DFT (r2SCAN) run on Co6RhIr (Fm-3m) finished: volume = 12.0 Å³ per atom
r²SCAN0 run on Rb₂SnF₆ (P3̄m1) finished: volume = 16.6 Å³ per atom
r²SCAN+U run on K2Co2O5 (Aea2) finished: volume = 18.6 Å³ per atom
DFT (r2SCAN) run on Cs₂SrMgH₆ (Fm3̄m) finished: volume = 18.2 Å³ per atom
DFT (PBEsol) run on FeNi3Be3Si (R3) finished: volume = 9.5 Å³ per atom
DFT (r2SCAN) run on MgRh₂B₂ (C2/c) finished: volume = 14.3 Å³ per atom
r²SCAN+rVV10 run on NaBiP₂S₆ (R3) finished: volume = 23.5 Å³ per atom
DFT (r2SCAN) run on LiScTi₂O₆ (R3) finished: volume = 10.5 Å³ per atom
DFT (r2SCAN) run on LiLaTi₂O₆ (Pmmm) finished: volume = 11.8 Å³ per atom
DFT (r2SCAN) run on VMo3O6 (R3) finished: volume = 10.6 Å³ per atom
DFT (r2SCAN) run on K₃CoO₄ (I4̄2m) finished: volume = 18.0 Å³ per atom
DFT (r2SCAN) run on CoGa₂Se₄ (I4̄) finished: volume = 23.9 Å³ per atom
DFT (r2SCAN) run on orthorhombic Ba₂LaCu₃O₇ finished: volume = 13.8 Å³ per atom
DFT (r2SCAN) run on PrGaAl (P6̄m2) finished: volume = 23.6 Å³ per atom
r²SCAN+U run on NaCo4O5 (Pm) finished: volume = 9.5 Å³ per atom
DFT (r2SCAN) run on U₂O₃(PO₄)₂ (I4/mmm) finished: volume = 18.5 Å³ per atom
r²SCAN+U run on NiF₃ (P2₁/c) finished: volume = 11.0 Å³ per atom
r²SCAN+rVV10 run on KLiP₂S₆ (P1) finished: volume = 22.6 Å³ per atom
r²SCAN+U+rVV10 run on LiVCl₃ (P6₃/mmc) finished: volume = 28.9 Å³ per atom
r²SCAN+U run on Li2Ni3RhO8 (C2/m) finished: volume = 9.8 Å³ per atom
r²SCAN+rVV10 run on Zr₂N₂Te (I4/mmm) finished: volume = 17.3 Å³ per atom
DFT (PBE) run on LiYGe (P6̄2m) finished: volume = 20.5 Å³ per atom
r²SCAN+U run on BiMnF₈ (C2/m) finished: volume = 14.0 Å³ per atom
DFT (r2SCAN) run on Cu2Cd3P10 (R3m) finished: volume = 19.3 Å³ per atom
DFT (PBE) run on GdNiSi (Pnma) finished: volume = 17.5 Å³ per atom
DFT (r2SCAN) run on AgMn(SeO₃)₂ (P1̄) finished: volume = 13.3 Å³ per atom
DFT (r2SCAN) run on TaVO4 (Cmmm) finished: volume = 11.1 Å³ per atom
hybrid DFT (HSE06) run on BaPbCu₂O₄ (I4mm) finished: volume = 15.3 Å³ per atom
r²SCAN+U run on KPdCrF₆ (F4̄3m) finished: volume = 14.9 Å³ per atom
hybrid DFT (HSE06) run on Al(SO4)F (Pna21) finished: volume = 11.7 Å³ per atom
DFT (PBE) run on CsGdS₂ (R3̄m) finished: volume = 30.1 Å³ per atom [experiment: volume 29.41 Å³/atom (293 K, diffraction)]
hybrid DFT (HSE06) run on KClO4 (F-43m) finished: volume = 18.2 Å³ per atom [experiment: volume 17.37 Å³/atom (diffraction)]